Calculated properties

Crystal  Space group  Theory  Density of states within about 0.2 eV of the Fermi level [states/eV per atom]  Largest spin moment on one atom [μB]  observed
ScFeO₃  R3c, rhombohedral  DFT (PBEsol)  0.608  0.910  ordered moment = 3.71 μB (for Fe, roughly, at 5 K)